Simulation summary

DFT (PBE) predicts that orthorhombic TiNbSi2 [Cmmm] (keeping the HfTiSi2 lattice) (remark: doubtful) has a Fermi velocity averaged over the Fermi surface of 3.793 10⁵ m/s.

AM05 gives rhombohedral AgNi [R-3m] a Fermi velocity averaged over the Fermi surface of 2.999 10⁵ m/s and a largest local spin magnetic moment μ_spin of 0.407 μB.

r2SCAN meta-GGA gives Heusler MnFe2Al [Fm-3m] (on the lattice of VFe2Al) a Fermi velocity averaged over the Fermi surface of 1.940 10⁵ m/s and a largest local spin magnetic moment μ_spin of 2.337 μB.

DFT-LDA gives trigonal FeMnTe2 [P-3m1] (+1% uniaxial strain parallel to [0001]) a Fermi velocity averaged over the Fermi surface of 2.947 10⁵ m/s and a largest local spin magnetic moment μ_spin of 3.422 μB.

DFT (PBE) predicts that CoAl3 [P4/mmm] (remark: doubtful) has a Fermi velocity averaged over the Fermi surface of 5.760 10⁵ m/s.

WC predicts that HfN [P-6m2] (remark: doubtful) has a Fermi velocity averaged over the Fermi surface of 3.253 10⁵ m/s.

DFT (PBE) gives In3Ga [Cmmm] (-1.5% biaxial strain in the (100) plane) (remark: doubtful) a Fermi velocity averaged over the Fermi surface of 11.54 10⁵ m/s.

DFT (PBEsol) predicts that cubic Ag [Fm-3m] has a Fermi velocity averaged over the Fermi surface of 14.14 10⁵ m/s, a G_H of 35.66 GPa, a polycrystalline Young's modulus (Hill) of 97.29 GPa, a C11 of 144.6 GPa, a C12 of 106.7 GPa and a C44 of 54.35 GPa. Experimentally, it has a shear modulus of 30.3 GPa (fcc), a Young's modulus of 82.7 GPa (fcc), a C11 of 124 GPa (single crystal, 300 K), a C12 of 93.7 GPa (single crystal, 298 K) and a C44 of 46.1 GPa (fcc, 298 K).

revPBE gives L21 AlFeCo2 a Fermi velocity averaged over the Fermi surface of 6.392 10⁵ m/s and a largest local spin magnetic moment μ_spin of 2.771 μB. In the lab, CoFe0.5Al0.5 (Pm-3m) shows an ordered moment of 2.68 μB (film, 10 nm, for Fe, 300 K, XMCD sum rules).

DFT-LDA gives CeSb [Fm-3m] (+2% biaxial strain in the (001) plane) a Fermi velocity averaged over the Fermi surface of 0.580 10⁵ m/s and a largest local spin magnetic moment μ_spin of 1.129 μB. Experiment gives unstrained CeSb (Fm-3m) an ordered moment of 2.06 μB (for Ce).

DFT (PBE) gives D022 VAl3 [I4/mmm] a Fermi velocity averaged over the Fermi surface of 2.134 10⁵ m/s.

DFT (PBEsol) predicts that monoclinic SnHgAl2 [Cm] (remark: doubtful) has a Fermi velocity averaged over the Fermi surface of 10.10 10⁵ m/s.

SCAN predicts that cubic NiMo3 [Pm-3m] (keeping the Fe3Ni lattice) has a Fermi velocity averaged over the Fermi surface of 8.137 10⁵ m/s and a largest local spin magnetic moment μ_spin of 0.000 μB.

DFT (PBE) predicts that hexagonal MnTe [P6_3/mmc] has a Fermi velocity averaged over the Fermi surface of 3.329 10⁵ m/s and a largest local spin magnetic moment μ_spin of 3.804 μB. In the lab, MnTe (P63/mmc) shows an ordered moment of 5 μB (NiAs type, for Mn).

DFT (PBE) predicts that ZnZr2 [I4/mmm] (remark: doubtful) has a Fermi velocity averaged over the Fermi surface of 3.185 10⁵ m/s.

r2SCAN meta-GGA gives rhombohedral ZrHfCSe [R3m] (remark: doubtful) a Fermi velocity averaged over the Fermi surface of 5.553 10⁵ m/s.

DFT-LDA predicts that rhombohedral AlInNSb [R3m] (+1% biaxial strain parallel to (0001)) (remark: doubtful) has a Fermi velocity averaged over the Fermi surface of 3.984 10⁵ m/s and an energy difference ΔE with respect to the unstrained lattice of 1.344 meV per atom.

DFT-LDA predicts that NiAg3 [Pm-3m] has a Fermi velocity averaged over the Fermi surface of 4.509 10⁵ m/s.

PW91 predicts that B1 CdSe (+2.4% uniaxial strain parallel to [111]) has a Fermi velocity averaged over the Fermi surface of 4.214 10⁵ m/s, an energy difference ΔE with respect to the unstrained lattice of 2.785 meV per atom and a uniaxial normal stress (compression negative) of 1.623 GPa.

PBE+D3(BJ)+SOC gives orthorhombic BaSi [Cmcm] (remark: doubtful) a Fermi velocity averaged over the Fermi surface of 2.881 10⁵ m/s.

WC gives bcc Pt a Fermi velocity averaged over the Fermi surface of 6.600 10⁵ m/s.

DFT-LDA predicts that L11 CuPt (-0.5% biaxial strain parallel to (0001)) has a Fermi velocity averaged over the Fermi surface of 7.842 10⁵ m/s, an energy difference ΔE with respect to the unstrained lattice of 1.154 meV per atom and a direction-averaged in-plane stress σ_ip (positive for tension) of -2.340 GPa.

DFT (PBEsol) gives trigonal MoTaCN [P3m1] (remark: doubtful) a Fermi velocity averaged over the Fermi surface of 3.655 10⁵ m/s.

DFT (PBE) predicts that rhombohedral Eu2OSe [R-3m] has a Fermi velocity averaged over the Fermi surface of 1.330 10⁵ m/s and a largest local spin magnetic moment μ_spin of 6.587 μB.